First-principles data

Compound & Symmetry & Case & Theory & Remark & Result & experiment \\
\hline
strontium osmium iron oxide SrOsFeO₆ & P3̄1m, trigonal & - & r2SCAN & not the ground state & calculated bandgap energy 0.00 eV & - \\
In₂ZnSiO₄ & C2/m, monoclinic & - & r2SCAN & - & ⟨dNN⟩ (In site, 2-fold coordination) 2.266 Å & - \\
Ag₄Ga₄S₆TeSe & P1, triclinic & - & PET-MAD-S 1.6 (machine-learned potential) & - & bulk modulus B 54 GPa & - \\
diphosphorus trioxide & Cmc2₁, orthorhombic & - & HSE06 & doubtful: it relaxed to a cell whose proportions differ from the given one's by over 8% & atomic volume 18.5 Å^3/atom & P2O3 (P21/m): volume 16.60 Å³/atom (diffraction) \\
beryllium zinc sulfide Be₂Zn₅S₇ & R3m, rhombohedral & - & PBEsol & - & elastic stiffness coefficient c33 170.6 GPa; elastic stiffness coefficient c44 33.28 GPa; Voigt-Reuss-Hill Poisson ratio ν_VRH 0.297; longitudinal sound speed in the polycrystalline material 5.944 km s⁻¹; polycrystalline shear wave velocity 3.194 km s⁻¹; θD from elastic constants 406.7 K & - \\
PtAl4Pb & P4/mmm & - & PBEsol & - & density of states N(E) averaged over approximately EF ± 0.2 eV 0.294 states/eV per atom & - \\
Co2NiPt3 & P3m1 & - & MACE-MPA-0 (machine-learned potential) & - & atomic volume 13.7 Å^3/atom & - \\
intermetallic Ag₂AuCu₅ & Cmmm, orthorhombic & - & r2SCAN & - & cell parameter a 7.416 Å; lattice parameter b 7.717 Å; cell parameter along the c axis 3.850 Å; crystal density 11.01 g/cm³; mean nearest-neighbor separation 2.636 Å & - \\
magnesium aluminum selenide MgAl₂Se₄ & Ama2, orthorhombic & - & MS-PBEl & - & orientationally averaged effective hole mass (harmonic average) 0.887 m_e & - \\
Co5Pd2Ni5 & C2/m & - & r2SCAN & - & atomic volume 11.4 Å^3/atom & - \\
intermetallic FeCo₃Pd & P1̄, triclinic & [010] axis strained by +1.5%, remaining dimensions unchanged & EAM (force field) & - & strain energy Es 2.116 meV atom⁻¹; σ (uniaxial, tension positive) 3.682 GPa & - \\
zirconium vanadium carbide ZrV₂C₂ & Immm, orthorhombic & - & r2SCAN-L & - & atomic volume 12.4 Å^3/atom & - \\